Compound & Space group & System & Theory & Remark & Result & lab value \\
\hline
Sc3BiO6 & R3 & +0.5% uniaxial strain along [0001] & DFT-PBEsol & - & average electron effective mass 1.31 m0 & - \\
Hf2ZrTiS8 & P2/m & - & DFT-PBE & doubtful: it includes the strain energy of another functional's geometry & formation energy per atom -1.53 eV atom⁻¹ & - \\
Cd4Se3S & P-43m & - & Stillinger-Weber (force field) & - & volume 26.9 Å³/atom & - \\
CuPt-ordered InGaSb2 & - & uniaxial [0001] strain of +1.2% & DFT-PBE & - & volume 33.5 Å³/atom & - \\
Sn3SiO8 & P3m1 & - & HSE06@PBE & - & calculated E_g 3.66 eV & - \\
PbHg2I6 & R3m & - & r2SCAN+D3(BJ) & - & hole effective mass (harmonic mean over directions) 0.899 m0 & - \\
InF3 & P-3m1 & at 12 GPa & PET-OMat-S+D3(BJ) (machine-learned potential) & - & lowest ω_opt(Γ) (< 0 if imaginary) 135.7 cm⁻¹ & - \\
Cu3Au-type PdAu3 & - & - & DFT-PBE & - & volume 17.2 Å³/atom & - \\
Pb2SrTi3O9 & Amm2 & - & DFT-PBEsol & - & calculated minimum direct band gap 2.307 eV & - \\
Mg2Zn & R32 & - & MACE-MPA-0 (machine-learned potential) & - & ΔE relative to P-6m2 1.88 meV atom⁻¹ & - \\
Mn3CoPdNi & P4mm & - & optB88-vdW & - & average DOS within approximately ±0.2 eV of the Fermi level 0.525 states/eV per atom; electron spin polarization in an energy window around E_F 4.72 %; maximum atom-resolved spin moment 3.814 μ_B & - \\
CdZn2S2Se & P3m1 & biaxially strained by +2.4% in the (0001) plane & DFT-PBEsol & - & lattice constant a 4.027 Å; c lattice constant 9.689 Å; density 4.715 g/cm^3; nearest-neighbor distance averaged over all atoms 2.404 Å; shortest center-to-vertex distance in the S coordination polyhedron 2.325 Å; maximum first-shell S–neighbour separation r_max 2.511 Å & - \\
WCrSe6 & P4/mmm & - & DFT-PBEsol & - & volume 28.0 Å³/atom & - \\
Ga2AsSb & P3m1 & - & DFT-PBEsol & - & calculated E_g 0.00 eV & GaAs0.5Sb0.5 (alloy, F-43m): band gap = 0.81 eV \\
GaAlBi2 & P-4m2 & uniaxial [001] strain of +1% & DFT (LDA) & without LO-TO splitting & highest phonon wavenumber at q = 0 (without LO–TO splitting) 298 cm⁻¹ & - \\
InGaAsSb & R3m & - & PET-OMat-S (machine-learned potential) & - & formation energy per atom -0.20 eV atom⁻¹ & - \\
W3MoO12 & I4mm & at 12 GPa & DFT-PBEsol & - & lattice constant a 7.409 Å; c lattice constant 7.660 Å; density 6.630 g/cm^3; nearest-neighbor distance averaged over all atoms 1.810 Å; shortest center-to-vertex distance in the Mo coordination polyhedron 1.730 Å; maximum first-shell Mo–neighbour separation r_max 1.864 Å & - \\
NaLi2CuS2 & P-6m2 & - & DFT-r2SCAN & - & calculated minimum direct band gap 0.993 eV & - \\
Hg5STe4 & R3m & - & DFT-PBEsol & - & average DOS within approximately ±0.2 eV of the Fermi level 0.059 states/eV per atom & - \\
Zr2CH & R-3m & - & DFT-PBEsol & - & density 6.542 g/cm^3; nearest-neighbor distance averaged over all atoms 2.292 Å; lattice constant a 3.311 Å; mean bond length between the Zr site and its 6 nearest neighbours 2.317 Å & - \\
ZrNi4Ag & F-43m & - & SevenNet-l3i5 (machine-learned potential) & - & formation energy per atom -0.37 eV atom⁻¹ & - \\
NiCu2Al & F-43m & at 3 GPa & DFT-PBEsol & - & volume 11.4 Å³/atom & - \\
RhCo4Ni & P3m1 & uniaxial [1-100] strain of +0.75% & BLYP & - & average DOS within approximately ±0.2 eV of the Fermi level 1.228 states/eV per atom; electron spin polarization in an energy window around E_F -48.56 %; maximum atom-resolved spin moment 1.701 μ_B & - \\
Pb2GaTaN4 & P4mm & - & HSE06@PBE & - & calculated minimum direct band gap 1.266 eV & - \\
rock-salt MgS & Fm-3m & at 5 GPa & r2SCAN0 & - & calculated minimum direct band gap 6.535 eV & - \\
B2 AgCl & - & - & GW (G0W0 from LDA) & - & calculated minimum direct band gap 3.760 eV & AgCl (Fm-3m): smallest direct gap = 5.1 eV (roughly, at an unstated temperature, from the absorption edge) \\
TaZr4Ti3Si8 & Pm & - & MACE-MPA-0 (machine-learned potential) & without LO-TO splitting & highest phonon wavenumber at q = 0 (without LO–TO splitting) 390 cm⁻¹ & - \\
HfTi3O8 & C222 & biaxially strained by -1% in the (001) plane & DFT-PBEsol & - & lattice constant a 5.343 Å; cell length b 9.742 Å; c lattice constant 5.466 Å; density 5.254 g/cm^3; nearest-neighbor distance averaged over all atoms 1.935 Å; shortest center-to-vertex distance in the Ti coordination polyhedron 1.909 Å & - \\
Ga7N4P3 & R3m & uniaxial [0001] strain of +1% & DFT-PBEsol & - & calculated E_g 0.00 eV & - \\
hexagonal CsMgCl3 & P6_3/mmc & +1.5% [0001] uniaxial strain, lateral dimensions fixed & DFT-PBE & - & lowest ω_opt(Γ) (< 0 if imaginary) 25.54 cm⁻¹; mean high-frequency relative permittivity 2.603; static refractive index n(0) averaged over directions 1.613; birefringence Δn (n_e − n_o) 0.018 & - \\
Ge2HfSiN4O2 & P1 & - & DFT-PBEsol & - & hole effective mass (harmonic mean over directions) 3.565 m0 & - \\
Cd3SnS4 & Pm-3m & - & DFT-PBEsol & - & bulk modulus B 79 GPa & - \\